Formula, Space group, System, Functional, Remark, Result, expt.
Mo₃Ta₂Ti, No. 35, -, DFT (r2SCAN), -, volume per atom 16.5 Å^3/atom, -
ordered Mg₀.₄Zn₀.₆Se, No. 119, -, WC, -, lowest optical-branch frequency at the BZ center (negative for an imaginary mode) 37.57 1/cm, -
ordered In₀.₅Ga₀.₅S, No. 11, under biaxial strain of +2.4% in the (010) plane, MACE-MPA-0 (machine-learned potential), -, volume per atom 32.1 Å^3/atom, -
Hg₂CdSTe₂, No. 156, -, DFT (r2SCAN), doubtful: two programs disagree under PBEsol, average lattice thermal conductivity at 300 K 0.684 W/m-K; phonon thermal conductivity perpendicular to the c-axis at 300 K 0.739 W/m-K; κ_ph ∥ c at 300 K 0.574 W/m-K; directionally averaged lattice thermal conductivity at 300 K without isotope scattering 0.686 W/m-K, -
B₂NP, No. 31, "uniaxially strained by -2.25% along [010], zero transverse strain", DFT (r2SCAN), -, "energy relative to the unstrained structure 8.962 meV atom⁻¹; σ (uniaxial, tension positive) -14.64 GPa", -
AlGaAsSb, No. 156, -, DFT-PBEsol, doubtful: the gap is so narrow that the bands may be inverted, directionally averaged hole effective mass (harmonic mean) 0.126 m_0, -
ZrS₂, No. 227, -, DFT-PBEsol, without LO-TO splitting, highest phonon wavenumber at q = 0 (without LO–TO splitting) 328 1/cm, ZrS2 (P-3m1): highest zone-centre phonon 335 cm⁻¹ (Raman at room temperature)
GaAl₃W₄Zr₄, No. 38, lattice fixed to that of Zr₄Nb₄Al₃Ga, DFT-PBEsol, -, "near-Fermi-level density of states (DOS, window half-width ≈ 0.4 eV) 0.542 states/eV per atom", -